Crystal & Symmetry & Case & Theory & Remark & Result & lab value \\
\hline
platinum silver silicide (Pt5AgSi) & P4/mmm & - & HSE06 & - & elastic constant C33 285.0 GPa; elastic constant C44 66.82 GPa; Poisson's ratio (Hill average) 0.360; longitudinal speed of sound in a polycrystal 4.231 km/s; transverse speed of sound in a polycrystal 1.977 km/s; elastic Debye temperature 265.5 K & - \\
ZnS & P63mc & +0.75% uniaxial strain along [1-100] & PBEsol & - & volume 19.3 Å³/atom & unstrained ZnS (16-layer polytype, P63mc): volume 19.78 Å³/atom (diffraction) \\
RuTi2O6 & P312 & -1.5% biaxial strain in the (0001) plane & PBEsol & - & density of states within about 0.2 eV of the Fermi level 0.429 states/eV per atom; spin polarisation near the Fermi level -33.96 %; largest spin moment on one atom 1.108 μB; energy relative to the unstrained cell 5.219 meV/atom; mean in-plane stress, positive in tension -5.178 GPa & - \\
α-GaAgO2 & - & ε_biax = +0.75% in the (0001) plane & HSE06 & - & volume 12.2 Å³/atom & unstrained GaAgO2 (Pna21): volume 13.59 Å³/atom (293 K, diffraction) \\
AgAu5In4Sb4 & P-1 & at 6 GPa & revTPSS & - & density of states within about 0.4 eV of the Fermi level 0.358 states/eV per atom & - \\
Cs3Cl2Br & P-6m2 & +1.6% uniaxial strain along [0001], other dimensions held & PBEsol & doubtful & hole mass (harmonic mean over directions) 3.899 m_e & - \\
TiHfSe2Te2 & P3m1 & P = 1.5 GPa & HSE06 & - & density of states within about 0.2 eV of the Fermi level 0.159 states/eV per atom & - \\
CsIrF6 & R-3m & - & r²SCAN & - & lattice constant a 7.981 Å; lattice constant c 7.933 Å; density 4.999 g/cm³; mean distance to the nearest neighbour 2.049 Å; shortest distance from Ir to its first shell of neighbours 1.903 Å; longest distance from Ir to its first shell of neighbours 1.903 Å & - \\
calcium sulfide (CaS2) & C2/c & - & B3PW91 & - & theoretical smallest direct gap 2.778 eV & - \\
L12 Ir3Ti & - & P = 8 GPa & HISS & - & theoretical band gap 0.00 eV & - \\
Ti3Si2GeN8 & Cm & P = 10 GPa & evGW0@r2SCAN & - & theoretical band gap 2.13 eV & - \\
AlFeNi2C & P4/mmm & - & MS1 & doubtful: it includes the strain energy of another functional's geometry & formation energy -0.15 eV/atom & - \\